r²SCAN+D3(BJ)-ATM predicts that tetragonal AgAuCa₆ in I4/mmm, no. 139 has a theoretical band gap of 0.00 eV.
hybrid DFT (HSE06) predicts that the (100) surface of Sn2SiGe3 in I-4m2 (4.2 Å film, hydrogen-capped) has a theoretical band gap of 1.81 eV.
HSE12s predicts that the (110) surface plane of tetragonal Zn₅Pd₄Zr in P4/mmm, no. 123 (8.7-Å-thick slab) has a theoretical band gap of 0.00 eV.
DFT (PBEsol) predicts that the (110) surface of OsAl in Pm-3m (10.6 Å film) has a theoretical band gap of 0.00 eV. In the lab, bulk OsAl (Pm-3m) shows a band gap of 0 eV (a metal, no gap).
hybrid DFT (HSE06) gives trigonal ordered In₀.₅Ga₀.₅P₀.₇₅As₀.₂₅ in P3m1, no. 156 a theoretical band gap of 0.96 eV.
sX-LDA predicts that the (100) surface plane of orthorhombic CuAgS in Pnma, no. 62 (15.9-Å-thick slab) has a theoretical band gap of 0.86 eV. Experimentally, bulk CuAgS (room-temperature orthorhombic (beta), Cmc21) has a band gap of 1.25 eV (powder, 300 K, diffuse reflectance).
optB88-vdW gives monoclinic Mn₂ScYCSi₂ in Cm, no. 8 a theoretical band gap of 0.00 eV.
DFT (PBEsol) gives the (100) surface plane of tetragonal CuCeOS in P4/nmm, no. 129 (3.8-Å-thick slab) (remark: doubtful: the gap is so narrow that the bands may be crossed or inverted) a theoretical band gap of 0.05 eV.
AM05 predicts that monoclinic AlSiP in Cm, no. 8 has a theoretical band gap of 1.07 eV.
DFT-LDA gives rhombohedral Cu₂NiCo in R3m, no. 160 a theoretical band gap of 0.00 eV.
r²SCAN+SOC gives orthorhombic BiIn₃Ag₂ in Fmm2, no. 42 a theoretical band gap of 0.00 eV.
hybrid DFT (HSE06) gives the (010) surface plane of tetragonal NbTa₄Ge₃ in I4/mcm, no. 140 (10.1-Å-thick slab) a theoretical band gap of 0.00 eV.
DFT (r2SCAN) gives monoclinic In₂Co₂YLa₃ in Cm, no. 8 a theoretical band gap of 0.00 eV.
HISS predicts that the (110) surface plane of tetragonal YLiS₂ in I4₁/amd, no. 141 (9.5-Å-thick slab) has a theoretical band gap of 3.10 eV.
hybrid DFT (HSE06) gives vacancy-ordered double perovskite TiRb₂Br₆ a theoretical band gap of 2.75 eV.
HSEsol gives the (101̄0) surface plane of hexagonal IrBaO₃ in P6₃mc, no. 186 (9.9-Å-thick slab) a theoretical band gap of 0.00 eV. Experimentally, bulk IrBaO3 (9R, C2/m) has an optical gap of 0.15 eV (single crystal, approximate, gap opening below the 180 K magnetic transition).
DFT (PBEsol) gives a (001)-oriented slab of Ni₅GeAs₂ (thickness t ≈ 11 Å (ordered-cell indices), P substitution at the outermost As sites) a theoretical band gap of 0.00 eV.
HSE12s predicts that the (10-11) surface of hexagonal diamond Si in P63/mmc (10.3 Å film, hydrogen-capped) has a theoretical band gap of 1.46 eV. Measurements on bulk Si (4H, P63/mmc) find an optical gap of 1.2 eV (single crystal).
HISS gives the (010) surface plane of monoclinic ordered AlP₀.₆As₀.₄ in Cm, no. 8 (3.9-Å-thick slab) a theoretical band gap of 3.18 eV.
DFT (r2SCAN) predicts that a (001)-oriented slab of ZnSr₂Ba₂ (thickness t ≈ 13 Å (ordered-cell indices), La substitution at the outermost Sr sites) has a theoretical band gap of 0.00 eV.
DFT (PBEsol) gives the (101̄0) surface plane of trigonal Co₂Ru₃ in P3̄m1, no. 164 (9.1-Å-thick slab) a theoretical band gap of 0.00 eV.
BLYP predicts that orthorhombic Sn₄PtIrCa₂ in Amm2, no. 38 has a theoretical band gap of 0.00 eV.
DFT (PBEsol) gives the (010) surface plane of orthorhombic Al₅Ni₂Co₂Ru in Amm2, no. 38 (8.0-Å-thick slab) a theoretical band gap of 0.00 eV.
DFT (r2SCAN) gives the (110) surface of Hf5RuRh4 in P4/mmm (9.3 Å film) a theoretical band gap of 0.00 eV.